According to PBEsol, LaCuGa6 [P4/mmm] has a room-temperature resistivity of 16.8 μΩ-cm.
At the LDA level, Zr2AuZn [Cmmm] (remark: doubtful: it includes the strain energy of another functional's geometry) shows an enthalpy of formation of -0.39 eV per atom.
At the r2SCAN level, MgOsO4 [Pnc2] (remark: doubtful; without LO-TO splitting) shows a highest optical phonon frequency at Γ of 779 cm⁻¹.
At the mBEEF level, CaCuAl [P-6m2] shows a volume of 21.8 Å³ per atom.
At the LDA level, InGe2 [C2/m] (remark: without LO-TO splitting) shows a highest optical phonon frequency at Γ of 125 cm⁻¹.
According to WC, ScInS2 [R-3m] (remark: doubtful: the gap is so narrow that the bands may be inverted) has an electron effective mass of 0.97 m_0.
According to rVV10+SOC, NiPt4 [C2/m] has a net spin moment of 0.26 Bohr magnetons per atom.
When CdTe (F-43m) is measured, the volume is 34.01 Å³/atom (diffraction). According to r2SCAN, zinc-blende CdTe [F-43m] has a volume of 35.3 Å³ per atom.